We ran r²SCAN+rVV10 on Cd2AuCsP2 (C2/m, monoclinic) and found that its bulk modulus is 34 GPa.
We ran DFT-r2SCAN on BeNaBr3 (C2, monoclinic) and found that its formation energy is -1.39 eV/atom.
When barium monoferrite (I-4, tetragonal) is calculated with DFT-PBE, the largest atomic moment is 3.20 μB, the magnetisation is 0.00 T and the lead of parallel spins over the best other order is -653 meV per magnetic atom. In the lab, BaFe2O4 (Cmc21) shows an ordered moment of 4.58 μB (for Fe).
We ran DFT-HSE06 on FeCsSe2 (C2/c, monoclinic) and found that its largest atomic moment is 3.68 μB and its magnetisation is 0.00 T.
We ran DFT-r2SCAN on W3Ta2N4 (P6_3/mmc, hexagonal) (non-spin-polarized) and found that its volume is 11.0 Å³/atom.
We ran DFT-r2SCAN on WCu2O4 (Fmm2, orthorhombic) and found that its calculated band gap is 0.41 eV. Experiment gives WCu2O4 (P1) a band gap of 1.97 eV (powder, diffuse reflectance).
When kesterite SnZnNa2S4 is calculated with r²SCAN+rVV10, the net magnetic moment is 0.00 μB/atom.
When V2BeO6 (P-1, triclinic) is calculated with DFT-r2SCAN, the volume is 21.5 Å³/atom.
We ran DFT-r2SCAN on Ni4MgNa3O8 (C2/m, monoclinic) and found that its volume is 9.5 Å³/atom.
We ran DFT-r2SCAN on BeB11C3 (Cm) and found that its formation energy is 0.01 eV/atom.
When Sr3TeO6 (R-3) is calculated with DFT-PBE, the net magnetic moment is 0.00 μB/atom.
When rock-salt caesium fluoride (Fm-3m, cubic) is calculated with PBE0, the formation energy is -2.72 eV/atom. Measurements on it find a formation enthalpy of -131.7 kcal/mol, or -2.856 eV/atom (NaCl type, 298 K).
When NbSiCl8 (C2/m, monoclinic) is calculated with r²SCAN+rVV10, the formation energy is -1.55 eV/atom.
When Cd2(OH)4·3H2O (C2, monoclinic) is calculated with DFT-HSE06, the calculated band gap is 4.35 eV.
We ran DFT-PBE on ZrNb3O6 (R-3) and found that its shear modulus is 61 GPa and its Young's modulus is 158 GPa.
When La2Cu2In (P4/mbm) (element: H) is calculated with DFT-r2SCAN, the mean binding energy of H in the voids is 0.61 eV per atom, the swelling on filling with H is 4.6 %, the H atoms taken up per formula unit is 2, the energy above rivals once filled with H is 82 meV per atom and the size of the change of volume for each H atom added is 2.8 Å³.
When Fe2Cs6O5 (Cm, monoclinic) is calculated with r²SCAN+rVV10, the largest atomic moment is 3.09 μB, the magnetisation is 0.00 T and the lead of parallel spins over the best other order is -97 meV per magnetic atom.
When WMnCd2O6 (R3, rhombohedral) is calculated with r²SCAN+U, the formation energy is -1.85 eV/atom.
We ran DFT-r2SCAN on GaNi2Si3 (R3m, rhombohedral) and found that its net magnetic moment is 0.00 μB/atom.
We ran DFT-r2SCAN on Co2TaLiH6 (Fm-3m, cubic) and found that its shear modulus is 47 GPa and its Young's modulus is 130 GPa.
We ran DFT-HSE06 on MgBa2P2 (Cmc2_1, orthorhombic) and found that its calculated band gap is 1.58 eV.
When CsK2As7 (Cc) is calculated with DFT-r2SCAN, the density is 3.56 g/cm³.
When MnF3 (C2/c) (element: Mn) is calculated with r²SCAN+U+V (U and V by linear response), the largest moment of an atom by r2SCAN+U+V is 3.33 μB.
We ran PBEsol+DMFT at 600 K, paramagnetic on MnPb2TeO6 (Fm-3m, cubic) and found that its largest instantaneous local moment along one axis by DMFT is 4.79 μB, its paramagnet's largest lasting local moment along one axis by DMFT is 4.8 μB and its gap of the paramagnet by DMFT is 2.1 eV.
We ran DFT-HSE06 on MgK2P2 (P-42_1m, tetragonal) and found that its calculated band gap is 2.01 eV.
When dinickel boride (I4/mcm, tetragonal) is calculated with DFT-r2SCAN, the shear modulus is 114 GPa and the Young's modulus is 300 GPa.
We ran r²SCAN+rVV10 on Be4CaSiAs2 (R-3m, rhombohedral) and found that its formation energy is -0.38 eV/atom.
When LiCo6Ge4P2 (P6/mmm) is calculated with DFT-PBE, the net magnetic moment is 0.00 μB/atom.
We ran DFT-r2SCAN on B2 ZnSc and found that its density is 4.96 g/cm³, its cohesive energy is 3.16 eV/atom and its states at Fermi level is 0.75 per eV per atom.
We ran r²SCAN+U on MnSO4·H2O (C2, monoclinic) and found that its volume is 12.1 Å³/atom. Measurements on MnH2SO5 (C2/c) find a volume of 10.59 Å³/atom (diffraction).
We ran r²SCAN+rVV10 on NbNaSe2 (P6_3/mmc, hexagonal) and found that its density is 5.65 g/cm³ and its cohesive energy is 4.52 eV/atom.
When SrAgTeCl (P4/nmm) is calculated with r²SCAN+rVV10, the formation energy is -1.62 eV/atom.